[PET-OMAD-S+D3(BJ) (machine-learned potential)] MgGeO3 (magnesium metagermanate) in No. 146: mean atomic volume = 9 A^3/atom [experimental value: MgGeO3 (C2/c): volume = 10.88 Å³/atom (293 K, diffraction)]
[MACE-MPA-0 (machine-learned potential)] K4NiPdS4 in No. 12: mean atomic volume = 24 A^3/atom